When substitutional B on the C site (B$_{C}$) (next to 3 Si and 1 Ta) in TaWSi$_{2}$C$_{4}$ in P3m1 (1 in every 16 substituted) is calculated with DFT (PBE), the energy of substitution is 1.15 eV.
We ran DFT (PBE) on a (110)-oriented Cu$_{2}$InAl$_{3}$ surface in Fmm2 (6.6 Å thin film) and found that its E$_{vac}$ − E$_{F}$ is 4.35 eV.
When Mo$_{5}$Se$_{7}$Te$_{3}$ in Cm is calculated with rev-vdW-DF2 (remark: doubtful), the electron band mass is 0.54 mₑ.
We ran rev-vdW-DF2 on a 2D sheet of GeBi$_{2}$Te$_{4}$ in R$\bar{3}$m (thickness of 2 layers) and found that its conduction band minimum below the vacuum level is 4.42 eV.
When LiBC in P6$_{3}$/mmc is calculated with DFT (PBE), the a is 2.751 Å. In experiments on it, a = 2.75, c = 7.058 Å (hexagonal layered, ordered B-C layers, x-ray diffraction).
When ScInGa$_{2}$Al$_{4}$O$_{12}$ in P1 is calculated with revPBE, the electron band mass is 0.35 mₑ.
We ran DFT (PBE) on TaC in P6$_{3}$mc and found that its a is 3.425 Å and its cell parameter along the c axis is 11.09 Å.
We ran DFT (PBEsol) on a (10$\bar{1}$0)-oriented ZrNiAl surface in P$\bar{6}$2m (11.8 Å thin film) and found that its mean NN distance is 2.527 Å, its film thickness t from the outermost nuclear positions is 10.43 Å and its minimum distance between any two atoms is 2.423 Å.
We ran DFT (PBE) on In$_{3}$Sn in I4/mmm and found that its density is 6.942 g/cm3, its mean NN distance is 3.392 Å, its a is 4.816 Å, its cell parameter along the c axis is 9.553 Å, its average distance from In to its 12 nearest neighbors is 3.396 Å and its average distance from Sn to its 12 nearest neighbors is 3.396 Å.
We ran PET-OMat-S (machine-learned potential) on the neutral Tl self-interstitial (Tl$_{i}$) in TlAlPAs in P3m1 (36-atom cell, chemical potentials of the pure elements) and found that its formation enthalpy is 2.10 eV.
When alpha-quartz SiO$_{2}$ in P3$_{2}$21 is calculated with DFT (PBEsol), the mean clamped-ion dielectric constant is 2.481, the polarization-averaged long-wavelength refractive index is 1.575 and the double refraction (n$_{e}$ − n$_{o}$) is 0.010. Measurements on it find an electronic permittivity of 2.4 (α-quartz), a refractive index of 1.553 (quartz, at 589.3 nm, 293 K) and a size of the birefringence of 0.009 (quartz (amethyst), single crystal).
We ran LAK on a (11$\bar{2}$0)-oriented CsRbClI surface in R3m (10.2 Å thin film) and found that its ionization energy is 5.43 eV.
When a neutral C interstitial in α-ZrSi in Pnma (32-atom cell) is calculated with r2SCAN meta-GGA, the electronic density of states near the Fermi level (within about 0.4 eV) is 0.301 states/eV per atom.
When a (010)-oriented wolframite-type MgWO$_{4}$ surface in P2/c (5.8 Å thin film) is calculated with r2SCAN meta-GGA, the ionization energy is 7.45 eV.
When NaLi4ReO6 in C2 is calculated with SevenNet-0 (machine-learned potential), the V/N is 9.8 Å³ per atom.
We ran PBE+D3(BJ) on a 2D sheet of CuSnO$_{2}$ in P4mm (thickness of 4 layers) (remark: doubtful) and found that its energy of cleavage is 0.50 J m-2.
When a (100)-oriented In$_{4}$GaSb$_{5}$ surface in Imm2 (6.8 Å thin film) is calculated with DFT (PBEsol), the ionization energy is 4.62 eV.
When a (11$\bar{2}$0)-oriented PbSnSTe surface in R3m (4.4 Å thin film) is calculated with DFT (PBE), the ionization energy is 4.70 eV.
We ran DFT (PBEsol) on Hf$_{3}$Ti$_{5}$N$_{4}$ in Amm2 and found that its V/N is 13.2 Å³ per atom.
When the (11-20) surface of gamma-MoC in P-6m2 (5.8 Å film) is calculated with DFT (PBE), the E$_{vac}$ − E$_{F}$ is 4.26 eV. In experiments on MoC (phase not stated), the work function is 3.8 eV.
When a sheet of ZrTiS6 in Pm (1 layer) is calculated with PET-OMat-S+D3(BJ) (machine-learned potential), the energy of cleavage is 0.41 J m-2.
We ran DFT (PBEsol) on N substituting for O in alpha-cristobalite GeO2 in P41212 (1 in 16) and found that its a is 4.996 Å, its cell parameter along the c axis is 7.165 Å, its mean dopant-site bond length (CN = 2) is 1.841 Å and its volume change per atom is 0.187 %.
When a neutral missing Ga atom (V$_{Ga}$) (site 1 of 2) in GaAlAs$_{2}$ in P1 (simulation box of 32 atoms) is calculated with r2SCAN meta-GGA, the mean radial shift ⟨Δr⟩ of the defect's first neighbours (negative if inward) is -0.101 Å and the maximum host-atom displacement Δr$_{max}$ is 0.192 Å.
When a (110)-oriented NbNO surface in I4$_{1}$md (4.2 Å thin film) is calculated with HSE06@PBE, the theoretical bandgap energy is 2.63 eV. Experimentally, NbNO (P21/c) has an optical gap of 2.1 eV (at an unstated temperature, on a film).